First-principles data

anti-K2NiF4-type Ca₄P₂O / MACE-MPA-0 (machine-learned potential) / volume: 22.2 Å³/atom
NiAuSn8 (C222) / SevenNet-0 (machine-learned potential) / volume: 24.8 Å³/atom
ordered Hf₀.₅Zr₀.₅Si (P2₁/m) / PBE / volume: 17.5 Å³/atom
Al₈LaK (C2/m) / PBE / volume: 22.2 Å³/atom
pyrite-type PtP₂ (Pa3̄) / PBE / volume: 15.8 Å³/atom; vs observed: volume = 15.40 Å³/atom (diffraction)
Ga2B3N2P3 (Cm) / LDA / volume: 11.8 Å³/atom
α-quartz GeO₂ / MACE-MPA-0 (machine-learned potential) / volume: 14.4 Å³/atom; vs observed: volume = 13.53 Å³/atom (diffraction)
PbSiO4 (Pmn21) / MACE-MPA-0+D3(BJ) (machine-learned potential) / volume: 10.9 Å³/atom
In3AlB2N6 (P31m) / PBE / volume: 11.5 Å³/atom
NiCoFe (P3m1) / EAM (force field) / volume: 11.2 Å³/atom
ordered Mg₀.₂Cd₀.₈Se₀.₄Te₀.₆ (I4̄m2) / PBEsol / volume: 31.3 Å³/atom
TlGaSeS (Fmmm) / PBE / volume: 26.5 Å³/atom
Zn₃SSe₂ (R3) / PBEsol / volume: 21.3 Å³/atom
ZnHg₂Te₃ (Imm2) / PET-OMat-S (machine-learned potential) / volume: 34.3 Å³/atom
Ga5AlSb6 (Cm) / PBE / volume: 30.1 Å³/atom
Mo₃CP₂ (R32) / MACE-MPA-0 (machine-learned potential) / volume: 12.8 Å³/atom
ZnSe / rev-vdW-DF2 / volume: 23.5 Å³/atom; vs observed: volume = 22.55 Å³/atom (diffraction)
HInO₂ (Pmn2₁) / MACE-MPA-0 (machine-learned potential) / volume: 10.4 Å³/atom; vs observed: volume = 9.80 Å³/atom (diffraction)
WMnSi₂ (Amm2) / PBEsol / volume: 13.0 Å³/atom
Pd₃PtGe₂Si₂ (Pm) / PW91 / volume: 16.1 Å³/atom
MoRu3 (P63/mmc) / r2SCAN / volume: 14.0 Å³/atom
ordered Cd₀.₅Zn₀.₅S (R3m) / PBE+D3(BJ) / volume: 22.6 Å³/atom
C11b WSi₂ / PET-OMat-S (machine-learned potential) / volume: 13.7 Å³/atom; vs observed: volume = 13.48 Å³/atom (diffraction)
ordered In₀.₅Al₀.₅P₀.₅As₀.₅ (Pmn2₁) / LDA / volume: 23.4 Å³/atom